Computed values

rutile titanium dioxide [P42/mnm, #136], F–Mg defect pair (F_O–Mg_Ti) / DFT-HSE06 (remark: sensitive to the host's soft mode) / binding energy (positive if they attract) (F_O(+1) + Mg_Ti(-2) → F_O–Mg_Ti(-1)) 0.24 eV
Nb3P [P42/n], (001) surface, ending in Nb (out of NbP) over P (out of NbP) and 2 Nb / DFT-r2SCAN / outer atoms move out from slab middle (Nb) -0.32 Å
SnSrGeO5 [C2/c, #15], (100) face, top layer O, then O and SrSnGeO, from the bulk band edges / DFT-r2SCAN / electron affinity 3.75 eV
ErMg2 [P63/mmc], (10-11) surface, ending in 2 Mg over Mg / DFT-r2SCAN / work function 3.64 eV
AlFe2B2 MAB phase, interchange of one Al atom and one Fe atom, charge: 0 / DFT-r2SCAN / energy to exchange two nearby atoms 1.98 eV
AgBi3O10P2 [P1, #1], vacant Ag site (Va_Ag), in equilibrium with the host's decomposition products / r2SCAN with HSE06 band edges (remark: further charges may be stable) / formation energy with Fermi level in mid gap 0.07 eV
Fe3CaO5 [Cmcm, #63] / r2SCAN+U / volume 10.7 Å³/atom; vs lab value: volume = 10.62 Å³/atom (diffraction)
NiCoGeO4 [Fd-3m, #227], random-alloy phase / DFT-HSE06 / computed band gap 3.40 eV
silicon carbide [P63mc, #186], Si-vacancy-assisted migration of Si-site Ge, 4H, neutral charge state, unpaired electrons: 2 / DFT-r2SCAN / migration barrier (at least along [2 1 0]) 4.68 eV
Mn2NbP12 [C2/c, #15], (001) face, top layer P, then Mn, from the bulk band edges / DFT-r2SCAN / electron affinity 4.73 eV
AgCuAl2O4 [P-6m2], self-trapped electron / DFT-r2SCAN (remark: no self-trapped carrier was found) / trapping energy 0.00 eV
ZnSr2O3 [Pnma, #62], N atom occupying an O lattice site (N_O), 4c site (0.02, 0.25, 0.4), most favorable growth conditions for this defect / r2SCAN with HSE06 band edges / formation energy with Fermi level in mid gap 2.24 eV